Simulation summary

In the lab, SrCl2 (Fm-3m) shows a band gap of 7.5 eV (Cl K and L2).
Task: estimate the PBEsol result for fluorite-type strontium chloride [Fm-3m, cubic].
Answer: theoretical band gap E<sub>g</sub> 5.26 eV

As measured, GeTe (R3m) has an optical gap of 0.8 eV (crystalline, approximate absorption edge, probably Burstein-shifted above the true gap).
Task: estimate the PBEsol result for cubic GeTe [Fm-3m] (remark: doubtful: the gap is so narrow that the bands may be crossed or inverted).
Answer: theoretical band gap E<sub>g</sub> 0.10 eV

Q: What does r2SCAN give for Ni3GeSi2 [Pm]?
A: The theoretical band gap E<sub>g</sub> is 0.00 eV.

When NaYbSe2 (R-3m) is measured, the band gap is 1.9 eV (optical absorption).
Task: estimate the HSEsol result for NaYbSe2 [R-3m] (remark: 4f levels left out).
Answer: theoretical band gap E<sub>g</sub> 2.63 eV

Q: What does r2SCAN give for InHgPt [P3m1, trigonal]?
A: The theoretical band gap E<sub>g</sub> is 0.00 eV.

As measured, CdS (P63mc) has a band gap of 2.42 eV (hexagonal).
Q: What does r2SCAN give for wurtzite cadmium sulphide [P6<sub>3</sub>mc, hexagonal]?
A: The theoretical band gap E<sub>g</sub> is 1.61 eV.

Experiment gives unstrained Ga2La (P6/mmm) a band gap of 0 eV (a metal, no gap).
Task: estimate the PBEsol result for Ga<sub>2</sub>La [P6/mmm, hexagonal] (+1% biaxial strain parallel to (0001), zero out-of-plane strain).
Answer: theoretical band gap E<sub>g</sub> 0.00 eV

Q: What does HSE06@PBE give for SnSiO4 [Cmmm] (-1% biaxial strain in the (001) plane)?
A: The theoretical band gap E<sub>g</sub> is 4.22 eV.

When WO3 (phase not stated) is measured, the band gap is 2.6 eV (direct).
Q: What does PBE0@PBE give for WO3 [P-421m]?
A: The theoretical band gap E<sub>g</sub> is 3.38 eV.

Task: estimate the GFN1-xTB (tight binding) result for WMoS3Se [P3m1] (+1% biaxial strain in the (0001) plane).
Answer: theoretical band gap E<sub>g</sub> 1.10 eV

Experiment gives Na3Sb (hexagonal, P63/mmc) a band gap of 1.1 eV (n-type photocathode).
Q: What does PBEsol give for hexagonal sodium antimonide [P6<sub>3</sub>/mmc, hexagonal] (-1.2% biaxial strain parallel to (11-20))?
A: The theoretical band gap E<sub>g</sub> is 0.47 eV.

Q: What does PBEsol give for CoCdO<sub>2</sub> [Cmmm, orthorhombic]?
A: The theoretical band gap E<sub>g</sub> is 0.00 eV.

Q: What does PBE give for TaSbO5 [Pmma]?
A: The theoretical band gap E<sub>g</sub> is 0.00 eV.

Task: estimate the LAK result for SbBN2 [C2/m].
Answer: theoretical band gap E<sub>g</sub> 0.00 eV

In experiments on BaZr0.5Ti0.5O3 (alloy, Pm-3m), the band gap is 3.3 eV (diffuse reflectance).
Task: estimate the HSE06 result for ordered BaZr<sub>0.5</sub>Ti<sub>0.5</sub>O<sub>3</sub> [Pmm2, orthorhombic].
Answer: theoretical band gap E<sub>g</sub> 3.88 eV

Task: estimate the PW91 result for LiAg3Cl4 [C2/m].
Answer: theoretical band gap E<sub>g</sub> 1.47 eV